According to LDA, cubic SrZrO3 (space group Pm-3m) has a V/N of 13.7 Å³ per atom. In experiments on SrZrO3 (Pnma), the volume is 13.79 Å³/atom (diffraction).
According to PET-OMAD-S+D3(BJ) (machine-learned potential), Sc3InN4 (space group C2/m) has a V/N of 11.2 Å³ per atom.
At the r2SCAN level, Na3PO4 (space group I-42m) shows a V/N of 13.5 Å³ per atom.
At the PBEsol level, Cs4HfTiCl12 (space group R-3m) shows a V/N of 30.1 Å³ per atom.
According to PBEsol, Zn4SSeTe2 (space group P-42m) has a V/N of 24.2 Å³ per atom.
At the PBEsol level, ZrHfO4 (space group P-4m2) shows a V/N of 10.9 Å³ per atom.
According to PET-OMAD-S (machine-learned potential), FeB4 (space group Pnnm) has a V/N of 7.0 Å³ per atom. In the lab, it shows a volume of 7.28 Å³/atom (diffraction).
At the PET-MAD-S 1.6 (machine-learned potential) level, B2NP (space group R3m) shows a V/N of 8.8 Å³ per atom.